DFT results

Calculations on ZrAuSn2 (space group P4/mmm) with DFT (r2SCAN) yield a density of 10.26 g/cm³, a mean distance to the nearest neighbour of 3.059 Å, a lattice constant a of 4.577 Å, a lattice constant c of 4.059 Å and a mean distance from the Sn site to its 12 nearest neighbours of 3.118 Å.

With DFT-PBEsol, we obtain for ScAl₄Sb₃P₂ (space group P1) a density of 3.684 g/cm³, a mean distance to the nearest neighbour of 2.483 Å, a lattice constant a of 5.972 Å, a lattice constant b of 7.137 Å, a lattice constant c of 7.298 Å and a mean distance from P to its 4 nearest neighbours of 2.411 Å.

With DFT-PBEsol, we obtain for PbHgSTe (space group Cm) a density of 8.421 g/cm³, a mean distance to the nearest neighbour of 2.702 Å, a lattice constant a of 7.762 Å, a lattice constant b of 4.212 Å, a lattice constant c of 14.22 Å and a β of the conventional cell of 105.8 °.

Calculations on SrAsPN₄ (space group Cc) with DFT (r2SCAN) yield a density of 4.436 g/cm³, a mean distance to the nearest neighbour of 1.803 Å, a lattice constant a of 7.181 Å, a lattice constant b of 12.23 Å, a lattice constant c of 5.423 Å and a β of the conventional cell of 128.3 °.

With DFT-PBEsol, we obtain for CaCuAs (space group P6₃/mmc) a density of 5.096 g/cm³, a mean distance to the nearest neighbour of 2.623 Å, a lattice constant a of 4.137 Å, a lattice constant c of 7.851 Å and a mean distance from the Ca site to its 12 nearest neighbours of 3.091 Å. When it is measured, a = 4.184 Å (X-ray diffraction).

With DFT (r2SCAN), we obtain for C14 Be₂W (space group P6₃/mmc) a density of 10.75 g/cm³, a mean distance to the nearest neighbour of 2.330 Å, a lattice constant a of 4.441 Å, a lattice constant c of 7.304 Å and a mean distance from the W site to its 16 nearest neighbours of 2.636 Å. As measured, it has a density of 10.744 g/cm³ (X-ray density) and a = 4.437, c = 7.274 Å (MgZn2 type).

Calculations on TbSBr (space group P4/nmm) with DFT-PBEsol yield a density of 6.627 g/cm³, a mean distance to the nearest neighbour of 2.765 Å, a lattice constant a of 4.279 Å, a lattice constant c of 7.415 Å and a mean distance from the Br site to its 8 nearest neighbours of 3.003 Å. In experiments on TbSBr (monoclinic, P21/c), the density is 5.79 g/cm³ (X-ray density).

With DFT (r2SCAN), we obtain for ScPtAg (space group I4mm) a density of 10.86 g/cm³, a mean distance to the nearest neighbour of 2.788 Å, a lattice constant a of 3.461 Å, a lattice constant c of 8.877 Å and a mean distance from the Pt site to its 10 nearest neighbours of 2.870 Å.